Pb₂ZnSe₃ (P3̄m1, No. 164) was studied in PET-MAD-S 1.6 (machine-learned potential) (remark: without LO-TO splitting), where its top zone-centre optical mode equals 168 cm⁻¹. K₂GaBO₄ (F4̄3m, No. 216) (at a pressure of 5 GPa) was studied in GGA-PBEsol (remark: without LO-TO splitting), where its top zone-centre optical mode equals 1079 cm⁻¹. Within GGA-PBEsol, cubic perovskite BaSnO₃ (-1.5% strain applied along the [110] axis) (remark: without LO-TO splitting) is found to have a top zone-centre optical mode of 636 cm⁻¹. As measured, BaSnO3 (cubic perovskite, Pm-3m) has a highest zone-centre phonon of 723 cm⁻¹ (single crystal, LO3 mode, flux-grown, far-IR spectroscopy). Within GGA-PBEsol, Ba2STe (R-3m) (+0.75% biaxial strain in the (0001) plane) (remark: without LO-TO splitting) is found to have a top zone-centre optical mode of 166 cm⁻¹. ordered Cd₀.₅Mg₀.₅Te (P3m1, No. 156) was studied in PET-OMAD-S (machine-learned potential) (remark: without LO-TO splitting), where its top zone-centre optical mode equals 243 cm⁻¹. Within PBE+rVV10L, zinc blende Si₀.₅Ge₀.₅ (+2.4% equibiaxial strain in (110), other strain components zero) (remark: without LO-TO splitting) is found to have a top zone-centre optical mode of 387 cm⁻¹. Experiment gives Si0.5Ge0.5 (diamond-type random alloy, Fd-3m) a highest zone-centre phonon of 490 cm⁻¹ (film, 300 K, Raman scattering). PbMgZnN₂ (P2/c, No. 13) was studied in MACE-MPA-0 (machine-learned potential) (remark: without LO-TO splitting), where its top zone-centre optical mode equals 499 cm⁻¹. Within PET-OMat-S+D3(BJ) (machine-learned potential), ordered AlSb₀.₇₅P₀.₂₅ (P4̄3m, No. 215) (-1% biaxial strain parallel to (001)) (remark: without LO-TO splitting) is found to have a top zone-centre optical mode of 377 cm⁻¹. Within GGA-PBEsol, Sc2InN3 (Immm) (remark: without LO-TO splitting) is found to have a top zone-centre optical mode of 547 cm⁻¹. Within MACE-MPA-0 (machine-learned potential), MgCo₆Sn₆ (P6/mmm, No. 191) (remark: without LO-TO splitting) is found to have a top zone-centre optical mode of 232 cm⁻¹. HfC (Fm3̄m, No. 225) (fixed TiC cell) was studied in GGA-PBE (remark: without LO-TO splitting), where its top zone-centre optical mode equals 625 cm⁻¹. LiLaBr₄ (R3̄m, No. 166) was studied in PET-MAD-S 1.6+D3(BJ) (machine-learned potential) (remark: without LO-TO splitting), where its top zone-centre optical mode equals 173 cm⁻¹. Within GGA-PBE, rutile-type ZrO₂ (remark: without LO-TO splitting) is found to have a top zone-centre optical mode of 749 cm⁻¹. Experimentally, ZrO2 (monoclinic, P21/c) has a highest zone-centre phonon of 757 cm⁻¹ (highest Raman-active mode, Raman spectroscopy). Within MACE-MPA-0+D3(BJ) (machine-learned potential), ordered InSe₀.₈₇₅S₀.₁₂₅ (Cm, No. 8) (remark: without LO-TO splitting) is found to have a top zone-centre optical mode of 264 cm⁻¹. MgZnSe2 (R3m) (at 1.5 GPa) was studied in GGA-PBEsol (remark: without LO-TO splitting), where its top zone-centre optical mode equals 306 cm⁻¹. Within CHGNet 0.3.0 (machine-learned potential), ordered Ta₀.₅Nb₀.₅O₂ (Cmmm, No. 65) (remark: without LO-TO splitting) is found to have a top zone-centre optical mode of 474 cm⁻¹. Within GFN1-xTB (tight binding), a freestanding sheet of ZrS₂ (uniaxial ε = -1.5% along the shortest lattice translation) (remark: without LO-TO splitting) is found to have a top zone-centre optical mode of 288 cm⁻¹. Cd2AgIn (F-43m) was studied in r²SCAN (remark: without LO-TO splitting), where its top zone-centre optical mode equals 102 cm⁻¹. Within GGA-PBEsol, ordered In₀.₅Ga₀.₂₅Al₀.₂₅N (P2₁, No. 4) (remark: without LO-TO splitting) is found to have a top zone-centre optical mode of 696 cm⁻¹. NaBiS2 (R-3m) (-1% biaxial strain in the (0001) plane) was studied in GGA-PBE (remark: without LO-TO splitting), where its top zone-centre optical mode equals 252 cm⁻¹. Within MACE-MPA-0 (machine-learned potential), Sc2GaAlSe6 (R3) (remark: without LO-TO splitting) is found to have a top zone-centre optical mode of 281 cm⁻¹. Within PET-OMat-S+D3(BJ) (machine-learned potential), MgI₂ (R3̄m, No. 166) (+3% equibiaxial strain in (0001), other strain components zero) (remark: without LO-TO splitting) is found to have a top zone-centre optical mode of 249 cm⁻¹. Within PET-OMAD-S (machine-learned potential), wurtzite BN (-1% biaxial strain parallel to (101̄0)) (remark: without LO-TO splitting) is found to have a top zone-centre optical mode of 1144 cm⁻¹. In experiments on unstrained BN (hexagonal, AA' stacking, P63/mmc), the highest zone-centre phonon is 1366 cm⁻¹ (Raman spectroscopy). Sn₂CO₆ (C2, No. 5) was studied in LDA (remark: without LO-TO splitting), where its top zone-centre optical mode equals 1060 cm⁻¹.